Computed values

ScGaN₂(112̄0) slab (No. 156), d_slab = 10.2 Å by SCAN -> ionization energy 4.5 eV
InAlN2 (P3m1), (11-20) surface, 6.6 Å film by DFT-PBE -> theoretical band gap 1.0 eV; vs observed: Al0.5In0.5N (alloy, wurtzite, P63mc): optical gap 2.56 eV (film, sputtered on sapphire, degenerate n-type 10^20-10^21 cm-3, Burstein-Moss shifted)
boron nitride, O on the N site (O(N)) in a sheet, 1-in-16 replacement by TPSS (remark: doubtful) -> work function 1.1 eV
NbSnS2Se2 (Cm), sheet, 1 layer by r2SCAN+rVV10 -> density of states within about 0.2 eV of the Fermi level 0.420 states/eV per atom
kotulskite (PdTe) (P63/mmc), (11-20) surface, 10.5 Å film by DFT-PBE -> mean distance to the nearest neighbour 2.722 Å, distance between the film's outermost nuclei 8.374 Å, shortest distance between two atoms 2.683 Å
θ-Al2O3 (C2/m) by MACE-MPA-0 (machine-learned potential) -> volume 10 Å³/atom; vs observed: volume 9.37 Å³/atom (diffraction)
ThGeTe (I4/mmm) by SevenNet-l3i5 (machine-learned potential) -> bulk modulus 64 GPa
fluorite-type PtGa2 (Fm-3m) by DFT-PBE -> density of states within about 0.2 eV of the Fermi level 0.384 states/eV per atom, mean Fermi velocity 10.54 10⁵ m/s
PbZnPF (No. 129) by SevenNet-l3i5 (machine-learned potential) -> volume 18 Å³/atom
MoCr₃O₈ (No. 6), N on the O site (N(O)) (site 1 of 8), 12.5% N-doped by DFT-PBE -> lattice constant a 4.880 Å, lattice constant b 2.905 Å, lattice constant c 9.538 Å, mean distance from the doped site to its 3 nearest neighbours 1.891 Å, change in volume per atom 0.726 %
SnS2 (I-42d) by DFT-PBEsol -> lattice constant a 5.744 Å, lattice constant c 10.02 Å, density 3.675 g/cm³, mean distance to the nearest neighbour 2.411 Å, shortest distance between two atoms 2.411 Å; vs observed: SnS2 (α): density 4.5 g/cm³
Co (Fm-3m) by DFT-PBEsol -> volume 10 Å³/atom; vs observed: volume 11.17 Å³/atom (diffraction)